Task: estimate the LDA result for a HgCdSe2(11-20) slab in P3m1 (d_slab = 4.4 Å).
Answer: ionization potential 5.9 eV

Q: What does optB88-vdW give for a Zn2SrAs2(11-20) slab in P-3m1 (d_slab = 6.4 Å)?
A: The ionization potential is 3.9 eV.

Q: What does PBE give for a free-standing 2D crystal of Si2AsP (remark: doubtful)?
A: The ionization potential is 5.7 eV.

Q: What does LDA give for a free-standing 2D crystal of Bi2Sb2SeTe5 in Pm (1L) (remark: doubtful)?
A: The ionization potential is 5.3 eV.

Q: What does PBEsol give for a Hg3CdMgS5(100) slab in Imm2 (d_slab = 6.2 Å)?
A: The ionization potential is 5.4 eV.

As measured, WS2 (R3m) has an ionisation energy of 5.74 eV (film, 1 layer).
Task: estimate the r²SCAN+rVV10 result for a free-standing 2D crystal of 2H-WS2 (1L).
Answer: ionization potential 5.9 eV

Task: estimate the PW91 result for a HgCdTe2(11-20) slab in P3m1 (d_slab = 11.7 Å).
Answer: ionization potential 5.2 eV

Task: estimate the PBE result for the (010) surface of Na3Ag2Cl5 in Immm (8.3 Å film).
Answer: ionization potential 5.1 eV

Q: What does PBE0@PBE give for the (110) surface of HfSiO4 in F-43m (5.8 Å film)?
A: The ionization potential is 7.1 eV.

Q: What does PBE give for an α-PbO2-type GeO2(001) slab in Pbcn (d_slab = 7.3 Å)?
A: The ionization potential is 7.3 eV.

Q: What does PBE give for a GaAgTe2(110) slab in I-42d (d_slab = 8.9 Å)?
A: The ionization potential is 5.1 eV.

Task: estimate the HSE06@PBE result for a sheet of Sn2AsBr in Pmn21 (1 layer).
Answer: ionization potential 5.3 eV